DFT results

revPBE+D3 gives sperrylite (PtAs2) a volume per atom of 17.6 Å³ per atom. As measured, PtAs2 (Pa-3) has a volume of 17.71 Å³/atom (diffraction).
BEEF-vdW predicts that ZnO has a ΔEf of -1.46 eV atom⁻¹. Experiment gives ZnO (P63mc) a formation enthalpy of -350.2 kJ/mol (wurtzite).
optB88-vdW predicts that Sm4GaSbS9 (space group Aea2, orthorhombic) has a volume per atom of 23.0 Å³ per atom. Experimentally, it has a volume of 22.52 Å³/atom (293 K, diffraction).
BEEF-vdW gives alpha-Co (space group P63/mmc, hexagonal) a spin magnetic moment μS on the cobalt atom of 1.76 μB. Experimentally, Co (P63/mmc) has an ordered moment of 1.71 μB (powder, for Co).
revPBE+D3 gives antifluorite Mg2Sn (space group Fm-3m, cubic) a volume per atom of 24.8 Å³ per atom. When Mg2Sn (Fm-3m) is measured, the volume is 25.80 Å³/atom (diffraction).
r²SCAN+D3 predicts that BeSO4 (space group I-4) has a volume per atom of 11.3 Å³ per atom. As measured, BeSO4 (I-4) has a volume of 11.59 Å³/atom (diffraction).
r²SCAN gives Cu (space group Fm-3m) an elastic stiffness constant C33 of 202 GPa, an elastic stiffness constant C44 of 91.5 GPa and an elastic stiffness constant C66 of 91.5 GPa. Experiment gives Cu (Fm-3m) a C44 of 75 GPa (single crystal, 300 K) and a C66 of 75.2 GPa (single crystal).
vdW-DF2 gives WOF4 (space group P-1, triclinic) a unit-cell edge length a of 5.122 Å, a b of 8.776 Å, a lattice constant c of 8.806 Å, an interaxial angle alpha of 112.57 deg, an angle β between lattice vectors a and c of 93.70 deg and an angle between the a and b axes of 93.90 deg.
GGA-PBE gives alpha-BeH2 (space group Ibam, orthorhombic) a volume per atom of 7.9 Å³ per atom. In the lab, it shows a volume of 8.09 Å³/atom (diffraction).
DD-RSH-CAM with spin-orbit coupling gives K3NaSn3Se8 (space group P4/nbm, tetragonal) (r2SCAN+rVV10 optimized structure) a calculated bandgap energy of 2.94 eV. As measured, K3NaSn3Se8 (tetragonal) has a band gap of 2.2 eV.
BEEF-vdW predicts that TlInP2Se6 (space group P-1) has a volume per atom of 30.5 Å³ per atom. In experiments on it, the volume is 26.06 Å³/atom (175 K, diffraction).
LDA predicts that spinel FeCr2S4 has a unit-cell edge length a of 9.509 Å. In experiments on FeCr2S4 (Fd-3m), a = 9.966 Å (daubreeite, spinel type, 298 K, X-ray diffraction).
MS2 predicts that Th3N4 (space group R-3m, rhombohedral) has a volume per atom of 16.6 Å³ per atom. Experiment gives it a volume of 16.94 Å³/atom (diffraction).
revPBE predicts that URu2Si2 (space group I4/mmm) (remark: without LO-TO splitting) has a maximum zone-center phonon frequency (no LO-TO splitting) of 429 cm^-1. In experiments on it, the highest zone-centre phonon is 434 cm⁻¹ (body-centred tetragonal, single crystal, 300 K, Raman scattering).
revPBE predicts that alpha-BeCl2 (space group Ibam, orthorhombic) (remark: it relaxed far from the starting structure) has a calculated bandgap energy of 6.24 eV.
r²SCAN-L predicts that transjordanite (Ni2P) has a ΔEf of -0.41 eV atom⁻¹. In the lab, it shows a formation enthalpy of -44.17 kcal/mol (298 K).